Task: estimate the HSE06 result for sodium sulfate-V (geometry optimized with r2SCAN) (remark: on the structure from r²SCAN, of the electrons alone, at long wavelengths).
Answer: refractive index 1.47 and birefringence 0.0146
In experiments on it, the refractive index is 1.48 (at 589 nm) and the size of the birefringence is 0.015 (thenardite, single crystal, at 589 nm).

Task: estimate the PBE+D3 result for TlTiO(PO4) in Pna21 (remark: D3 may have made this false; of the electrons alone, at long wavelengths).
Answer: refractive index 2.12 and birefringence 0.0770

Q: What does revPBE+D3 give for wolframite-type manganese molybdate (remark: D3 may have made this false; of the electrons alone, at long wavelengths)?
A: The refractive index is 3.63 and the birefringence is 0.886.
In experiments on MnMoO4 (C2/m), the refractive index is 2.11 (mean index, strongly birefringent).

Task: estimate the r2SCAN with independent particles and r2SCAN's gap, at 589 nm result for cubic zinc sulfide (geometry optimized with r2SCAN).
Answer: refractive index 2.50 and birefringence 0.000
In experiments on it, the refractive index is 2.35 (sphalerite, at 589 nm). In experiments on ZnS (wurtzite, P63mc), the size of the birefringence is 0.02.

Q: What does HSE06 give for Ba3Cr2O8 in R-3m (on the r2SCAN+U structure) (remark: on the structure from r²SCAN+U, of the electrons alone, at long wavelengths)?
A: The refractive index is 1.93 and the birefringence is 0.0129.

Q: What does PBE0 give for zincospiroffite (Zn₂Te₃O₈) (remark: of the electrons alone, at long wavelengths)?
A: The refractive index is 1.92 and the birefringence is 0.232.

Task: estimate the r2SCAN with spin-orbit coupling, by independent particles and with the shift to HSE06's gap, at long wavelengths result for zinc-blende copper(I) iodide (lattice parameters and atomic positions from r2SCAN+rVV10).
Answer: refractive index 2.31 and birefringence 0.000
Measurements on CuI (F-43m) find a refractive index of 2.346 (at 589.3 nm).

Task: estimate the r2SCAN result for Li₂SO₄·H₂O in P2₁ (using r2SCAN+D4 cell and atomic positions) (remark: of the electrons alone, at long wavelengths).
Answer: refractive index 1.49 and birefringence 0.0333
Experiment gives it a refractive index of 1.498 (single crystal, at 404.7 nm, greatest principal value, 298 K) and a size of the birefringence of 0.025 (single crystal, at 532 nm).

Task: estimate the HSE06 result for zinc-blende CuCl in F-43m (on the r2SCAN structure) (remark: on the structure from r²SCAN, of the electrons alone, at long wavelengths).
Answer: refractive index 1.94 and birefringence 0.000
In the lab, it shows a refractive index of 1.93 (visible light).

Q: What does r2SCAN give for magnesium silicide in Fm-3m (remark: of the electrons alone, at long wavelengths)?
A: The refractive index is 3.57 and the birefringence is 0.000.
Experimentally, Mg2Si (Fm-3m) has a refractive index of 4 (at 550 nm, approximate value).

Task: estimate the r2SCAN+D3 result for bismuth orthosilicate in I-43d (remark: of the electrons alone, at long wavelengths).
Answer: refractive index 1.99 and birefringence 0.000
Experiment gives Bi4Si3O12 (I-43d) a refractive index of 2.05 (at 589 nm).

Task: estimate the revPBE result for β-GaS in P63/mmc (remark: it relaxed far from the starting structure; of the electrons alone, at long wavelengths).
Answer: refractive index 2.11 and birefringence 0.716
When it is measured, the refractive index is 2.715 (at 633 nm).

Task: estimate the HSEsol result for yttrium aluminum garnet (YAG) (remark: of the electrons alone, at long wavelengths).
Answer: refractive index 1.82 and birefringence 0.000
When it is measured, the refractive index is 1.82 (garnet, transparent region).

Q: What does r2SCAN+U+rVV10 with independent particles and HSE06's gap, at 589 nm give for Sr₂CuO₂Br₂ in I4/mmm (geometry from r2SCAN+U with rVV10 dispersion)?
A: The refractive index is 2.06 and the birefringence is 0.204.

Task: estimate the BLYP result for zinc-blende aluminum arsenide in F-43m (remark: of the electrons alone, at long wavelengths).
Answer: refractive index 3.08 and birefringence 0.000
Measurements on AlAs (F-43m) find a refractive index of 3.18 (near band-gap wavelength).

Task: estimate the r2SCAN+U with independent particles and G0W0's gap, at long wavelengths result for barium manganite in P6₃mc (based on the r²SCAN + U crystal structure).
Answer: refractive index 2.13 and birefringence 0.222

Task: estimate the HSE06 result for wolframite-type manganese tungstate (geometry optimized with r2SCAN) (remark: on the structure from r²SCAN, of the electrons alone, at long wavelengths).
Answer: refractive index 2.21 and birefringence 0.157
In experiments on MnWO4 (P2/c), the refractive index is 2.24 (at 589 nm, mean index, averaged over directions) and the size of the birefringence is 0.13 (hübnerite, single crystal, at 589 nm).

Q: What does r2SCAN give for geikielite (magnesium titanate) (remark: of the electrons alone, at long wavelengths)?
A: The refractive index is 2.09 and the birefringence is 0.271.
In the lab, it shows a refractive index of 2.19 (geikielite (hexagonal), mean index).

Task: estimate the LDA result for chalcopyrite cadmium tin phosphide in I-42d (remark: of the electrons alone, at long wavelengths).
Answer: refractive index 3.67 and birefringence 0.0811
In experiments on it, the refractive index is 3.1 (chalcopyrite, at 1600 nm).

Q: What does revPBE+D3 give for strontium pyroniobate in Cmc2₁ (remark: of the electrons alone, at long wavelengths)?
A: The refractive index is 2.16 and the birefringence is 0.158.
In experiments on Sr2Nb2O7 (Cmc21), the refractive index is 2.06 (at 589 nm, least principal value).

Q: What does HSE06 give for bismuth telluroiodide in P3m1 (lattice parameters and atomic positions from r2SCAN+rVV10) (remark: on the structure from r²SCAN+rVV10, of the electrons alone, at long wavelengths)?
A: The refractive index is 3.20 and the birefringence is 0.776.

Task: estimate the PBE0 result for orthorhombic tin selenide in Pnma (remark: of the electrons alone, at long wavelengths).
Answer: refractive index 3.56 and birefringence 0.212
Experimentally, it has a refractive index of 3.8 (at 589 nm).

Q: What does r2SCAN give for calcium metavanadate in C2/m (remark: of the electrons alone, at long wavelengths)?
A: The refractive index is 1.93 and the birefringence is 0.249.

Q: What does HSE06+D3 give for aragonite calcium carbonate in Pnma (remark: of the electrons alone, at long wavelengths)?
A: The refractive index is 1.64 and the birefringence is 0.149.
Measurements on CaCO3 (Pnma) find a refractive index of 1.63 (aragonite, at 589 nm, average over directions) and a size of the birefringence of 0.155 (aragonite, at 589 nm).

Task: estimate the r2SCAN result for lithium orthoborate in P2₁/c (using r2SCAN+D4 cell and atomic positions) (remark: of the electrons alone, at long wavelengths).
Answer: refractive index 1.59 and birefringence 0.0674

Task: estimate the RPBE result for antifluorite Mg2Ge in Fm-3m (remark: of the electrons alone, at long wavelengths).
Answer: refractive index 4.13 and birefringence 0.000
As measured, it has a refractive index of 3.9 (at 550 nm, approximate value).

Q: What does r2SCAN with independent particles and HSE06's gap, at 589 nm give for perovskite barium stannate (geometry optimized with r2SCAN)?
A: The refractive index is 2.06 and the birefringence is 0.000.
Experiment gives it a refractive index of 2.35 (single crystal, at 355 nm, melt-grown, ellipsometry).

Task: estimate the HSE06+D3 result for wurtzite zinc oxide in P6₃mc (remark: of the electrons alone, at long wavelengths).
Answer: refractive index 1.93 and birefringence 0.0146
Experiment gives it a refractive index of 2.02 and a size of the birefringence of 0.016 (hexagonal, at 589 nm).

Task: estimate the PBE result for yttrium gallium garnet in Ia-3d (remark: of the electrons alone, at long wavelengths).
Answer: refractive index 2.04 and birefringence 0.000
Measurements on it find a refractive index of 1.91 (garnet, at 1060 nm).

Task: estimate the HSE06 result for 3C-silicon carbide (remark: of the electrons alone, at long wavelengths).
Answer: refractive index 2.52 and birefringence 0.000
Experimentally, it has a refractive index of 2.6264 (cubic, at 691 nm, 300 K, high purity, defect free). Experimentally, SiC (phase not stated) has a size of the birefringence of 0.043 (single crystal, at 589 nm).

Q: What does RPBE give for siderite (FeCO3) in R-3c (remark: of the electrons alone, at long wavelengths)?
A: The refractive index is 2.12 and the birefringence is 0.381.
As measured, FeCO3 (R-3c) has a refractive index of 1.79 (siderite, at 589 nm, mean of principal indices) and a size of the birefringence of 0.234 (siderite, at 589 nm).

Q: What does r2SCAN0 give for langasite-type CTGS (remark: of the electrons alone, at long wavelengths)?
A: The refractive index is 1.74 and the birefringence is 0.0543.